First-principles data

In the lab, unstrained Ir (Fm-3m) shows a volume of 14.15 Å³/atom (diffraction). We ran r2SCAN on Ir (+1.6% uniaxial strain along [110]) and found that its average volume per atom is 14.3 Å³ per atom.
We ran r²SCAN+SOC on MgZr2In [Fmmm, #69] (remark: doubtful: it includes the strain energy of another functional's geometry) and found that its MgZr3–MgIn3 mixing energy (I4/mmm endmembers as reference) is -240.1 meV atom⁻¹.